{"formula": "ordered Ta0.5Nb0.5Mo", "sg": "No. 47", "xc": "DFT (PBEsol)", "volume [Å³/atom]": 16.3}
{"formula": "Si3GeC2", "sg": "Cmc21", "xc": "hybrid DFT (HSE06)", "volume [Å³/atom]": 13.1}
{"formula": "Na3Mn2BiO6", "sg": "C2/m", "xc": "CHGNet 0.3.0 (machine-learned potential)", "volume [Å³/atom]": 12.8}
{"formula": "WGe2", "sg": "No. 139", "case": "+1.2% biaxial strain in the (110) plane", "xc": "DFT (r2SCAN)", "volume [Å³/atom]": 15.4}
{"formula": "IrAg", "sg": "No. 221", "xc": "DFT (PBEsol)", "volume [Å³/atom]": 15.2}
{"formula": "CF4 phase II", "case": "at 2 GPa", "xc": "HSE06+D3", "volume [Å³/atom]": 11.3, "experimental value": "CF4 (C2/c) at ambient pressure: volume = 13.32 Å³/atom (diffraction)"}
{"formula": "CoB", "sg": "No. 194", "xc": "DFT (PBEsol)", "volume [Å³/atom]": 8.0, "experimental value": "CoB (Pnma): volume = 7.86 Å³/atom (diffraction)"}
{"formula": "Ag7Cu2", "sg": "No. 139", "xc": "DFT (r2SCAN)", "volume [Å³/atom]": 16.0}
{"formula": "SrCa7Ni4", "sg": "P1", "xc": "DFT (PBEsol)", "volume [Å³/atom]": 28.4}
{"formula": "LaVO3", "sg": "No. 74", "xc": "PET-OMat-S (machine-learned potential)", "volume [Å³/atom]": 12.6, "experimental value": "LaVO3 (Pnma): volume = 12.11 Å³/atom (diffraction)"}
{"formula": "Sc2Te3", "sg": "No. 70", "xc": "DFT (PBEsol)", "volume [Å³/atom]": 28.6, "experimental value": "volume = 29.41 Å³/atom (298 K, diffraction)"}
{"formula": "CaZrP2O8", "sg": "No. 12", "xc": "DFT (r2SCAN)", "volume [Å³/atom]": 13.2}
{"formula": "La6In2AlGe", "sg": "No. 22", "xc": "DFT (r2SCAN)", "volume [Å³/atom]": 30.6}
{"formula": "NaPbCoH6", "sg": "No. 216", "xc": "DFT (r2SCAN)", "volume [Å³/atom]": 10.4}
{"formula": "ScRhGa", "sg": "No. 62", "xc": "SevenNet-l3i5 (machine-learned potential)", "volume [Å³/atom]": 17.2}
{"formula": "Pb2ZrSnO6", "sg": "Pmm2", "case": "+2% biaxial strain in the (001) plane", "xc": "WC", "volume [Å³/atom]": 14.6}
{"formula": "SrPtCl6", "sg": "No. 166", "xc": "PET-OMat-S+D3(BJ) (machine-learned potential)", "volume [Å³/atom]": 25.8}
{"formula": "V2Cu3Ni3", "sg": "No. 47", "xc": "DFT (PBEsol)", "volume [Å³/atom]": 11.6}
{"formula": "CaCd", "sg": "No. 62", "xc": "MACE-MPA-0 (machine-learned potential)", "volume [Å³/atom]": 30.1}
{"formula": "WPt5", "sg": "No. 123", "case": "at 4 GPa", "xc": "EAM (force field)", "volume [Å³/atom]": 15.2}
{"formula": "La4SnAsTe2", "sg": "No. 10", "xc": "r2SCAN+SOC", "volume [Å³/atom]": 33.7}
{"formula": "Ni7Hg", "sg": "No. 225", "xc": "DFT (r2SCAN)", "remark": "doubtful", "volume [Å³/atom]": 11.8}
{"formula": "Rb2PdH6", "sg": "No. 225", "case": "-1% biaxial strain in the (001) plane", "xc": "LDA+SOC", "volume [Å³/atom]": 15.5}
{"formula": "Cs2TlAlCl6", "sg": "No. 225", "xc": "DFT (PBEsol)", "volume [Å³/atom]": 30.2}
{"formula": "TiTe", "sg": "No. 187", "xc": "OFR2", "volume [Å³/atom]": 20.8, "experimental value": "TiTe (P63/mmc): volume = 20.34 Å³/atom (diffraction)"}
{"formula": "ordered Zr0.75Ti0.25Se2", "sg": "No. 65", "case": "-1.5% uniaxial strain along [010]", "xc": "DFT (r2SCAN)", "volume [Å³/atom]": 25.5}
{"formula": "Cu3AgO4", "sg": "No. 69", "xc": "DFT (r2SCAN)", "volume [Å³/atom]": 11.7}
{"formula": "LaSm3N4", "sg": "No. 221", "case": "-2.4% uniaxial strain along [110]", "xc": "DFT (PBEsol)", "volume [Å³/atom]": 15.9}
{"formula": "WSSe", "sg": "No. 6", "xc": "PET-MAD-S 1.6+D3(BJ) (machine-learned potential)", "volume [Å³/atom]": 19.4}
{"formula": "ordered Cd0.75Hg0.25Se", "sg": "No. 25", "xc": "SevenNet-l3i5 (machine-learned potential)", "volume [Å³/atom]": 30.2}
{"formula": "SnTi3C2Se2", "sg": "P3m1", "case": "at 2 GPa", "xc": "DFT (PBEsol)", "volume [Å³/atom]": 14.6}
{"formula": "Ni2Se3", "sg": "R-3", "case": "-0.5% biaxial strain in the (0001) plane", "xc": "DFT (r2SCAN)", "volume [Å³/atom]": 17.3}